Simulation summary

DFT (r2SCAN) gives In4 N1 P2 Sb1 in Pmm2, #25 a formation energy from the elements of -0.10 eV per atom.

LDA+U predicts that Cl1 Eu2 H3 in P$\bar{3}$m1, #164 (+2.4% biaxial strain in the (0001) plane, other dimensions held) has a total magnetic moment per atom of 2.33 μB per atom.

AM05 predicts that dimanganese nitride (Mn$_2$N) in Pnnm, #58 has a total magnetic moment per atom of 1.39 μB per atom.

DFT (PBEsol) predicts that B4 Co1 Cr4 Ni1 in Pmmm, #47 (-1% biaxial strain in the (100) plane) has a calculated energy gap of 0.00 eV.

DFT (PBEsol) predicts that Cl2 Li1 O4 Sb3 in Amm2, #38 has a static k value of 36.9.

hybrid DFT (HSE06) gives Fe3 Pt1 Zr8 in C222, #21 (+3.6% shear strain between [001] and [010]) a calculated energy gap of 0.00 eV.

r²SCAN+D3(BJ) predicts that O4 S1 in C2/c, #15 has a volume per atom of 14.7 A^3/atom. Experimentally, O4 S1 (F-43m) has a volume of 17.67 Å³/atom (diffraction).

DFT (PBEsol) predicts that Co1 Fe4 Mn2 Ni5 in Pmm2, #25 has a volume per atom of 10.6 A^3/atom.

hybrid DFT (HSE06) gives As7 Ga4 Sb3 in R3, #146 a calculated E$_g$^dir of 0.528 eV.

DFT (r2SCAN) gives Al3 Ir2 Pt1 in P4/mmm, #123 a single-crystal elastic constant C33 of 269.8 GPa, a single-crystal elastic constant C44 of 111.9 GPa, an isotropic Poisson ratio (VRH) of 0.312, a polycrystalline longitudinal elastic wave velocity v$_l$ of 5.259 km/s, an aggregate shear-wave velocity V$_S$ of 2.748 km/s and a θ$_D$^el of 381.5 K.

rev-vdW-DF2 gives SnTiS2Se2 in P-1 (remark: doubtful: it relaxed to a cell whose proportions differ from the given one's by over 8%) a volume per atom of 22.9 A^3/atom.

MACE-MPA-0+D3(BJ) (machine-learned potential) predicts that P8 Se11 Te1 in P1, #1 (remark: without LO-TO splitting) has a top zone-centre optical mode of 292 cm^-1.

LDA+SOC gives Co1 Ru3 Ti3 W1 in P4mm, #99 a mean density of states in a window of roughly ±0.2 eV centred on E$_F$ of 0.749 states/eV per atom, a max. atomic spin moment m$_s$ of 1.092 Bohr magnetons and a magnitude of the largest atomic orbital magnetic moment of 0.091 Bohr magnetons.

DFT (r2SCAN) predicts that Hf3 Nb1 O8 in Cmmm, #65 (-2% uniaxial strain along [001]) (remark: doubtful: a missing or small moment may come from starting with too little spin, or none) has a mean density of states in a window of roughly ±0.4 eV centred on E$_F$ of 0.407 states/eV per atom.

hybrid DFT (HSE06) predicts that Nb3 O8 Pd1 in Cm, #8 (on the lattice of Nb3NiO8) has a mean density of states in a window of roughly ±0.4 eV centred on E$_F$ of 0.208 states/eV per atom.

HSE06+BSE gives Ca1 O7 V2 Zn1 in C2, #5 an electron–hole binding energy of the lowest direct excitonic state of 1.422 eV, a lowest optically allowed excitonic transition energy of 3.602 eV and a refractive index at 589 nm including excitonic effects of 2.121.